Computed values

Within PBEsol, cubic HfSi₅N₈ (space group F-43m, No. 216) is found to have a mean atomic volume of 9.1 A^3/atom. wolframite-type NiWO₄ (-1.5% [001] uniaxial strain) was studied in PET-OMat-S (machine-learned potential), where its mean atomic volume equals 11.1 A^3/atom. In the lab, unstrained NiWO4 (P2/c) shows a volume of 10.65 Å³/atom (diffraction). Within PET-OMat-S (machine-learned potential), orthorhombic Mo₂Ti₃N₅ (space group Immm, No. 71) (remark: without LO-TO splitting) is found to have an ω_max(Γ) of 648 cm^-1. hexagonal ordered W₀.₅Mo₀.₅Se₂ (space group P-6m2, No. 187) (under biaxial strain of -1% in the (0001) plane) was studied in LDA, where its effective mass of electrons equals 0.44 m0.